Computed values

| Crystal | Symmetry | Case | Functional | Calculated bandgap [eV] | measured |
|---|---|---|---|---|---|
| PbCdSnTe3 | P3m1 | - | MS1 | 0.00 | - |
| ZnInGeN₃ | No. 9 | - | DFT-r2SCAN | 1.30 | - |
| Ag2CdGeTe3S | Cm | Cm order with 50% unlike pairs | DFT-HSE06 | 0.99 | - |
| Hf2ZrW3N6 | P-62m | - | MS-B86bl | 0.00 | - |
| SnPt₃S₈ | No. 12 | -1.2% equibiaxial strain in (100) | PBE0 | 2.29 | - |
| Cs₂Rb₂Cu₂PAs | No. 6 | - | DFT (LDA) | 0.84 | - |
| Ba₄CrCuF₁₂ | No. 12 | - | DFT-HSE06 | 3.34 | - |
| Cu2Sb-type MnAlGe | P4/nmm | +0.5% uniaxial strain along [100] | optB88-vdW | 0.00 | unstrained MnAlGe (P4/nmm): band gap 0 eV (metallic, no gap) |
| CoInAl₂ | No. 63 | - | DFT-r2SCAN | 0.00 | - |
| Zr6PdSe2 | P-62m | - | vdW-DF3-opt2 | 0.00 | - |
| AsOF | No. 4 | +1% biaxial strain parallel to (010), zero out-of-plane strain | HSE06+D3(BJ) | 5.10 | - |
| Ba2SrTi3O9 | Pm | - | DFT-HSE06 | 3.43 | - |